First-principles data

Fr3Cs3H2Br4 (C2/m) was studied in PBEsol, where its volume equals 42.5 A^3/atom.

Within HSE06, orthorhombic TaRh2 (Cmmm) is found to have a volume of 14.7 A^3/atom.

tetragonal Sr2Li2CoO2S2 (I4/mmm) (-0.75% uniaxial strain along [001]) was studied in MACE-MPA-0 (machine-learned potential) (remark: doubtful: it relaxed to a cell whose proportions differ from the given one's by over 8%), where its volume equals 16.1 A^3/atom.

tetragonal BiCuSeO (P4/nmm) (at 6 GPa) was studied in PBEsol, where its volume equals 15.9 A^3/atom.

Within HSE06, Ge3Sn3Se2Te4 (C2/m) is found to have a volume of 28.3 A^3/atom.

orthorhombic NbSi2C3 (Imm2) was studied in r2SCAN, where its volume equals 11.6 A^3/atom.

orthorhombic CN6O (Pnma) (at 4 GPa) was studied in r2SCAN+D3(BJ), where its volume equals 10.9 A^3/atom. When CN6O (Pnma) at ambient pressure is measured, the volume is 13.58 Å³/atom (150 K, diffraction).

Within PET-OMat-S (machine-learned potential), YFe2Si2 (Fmmm) is found to have a volume of 14.9 A^3/atom.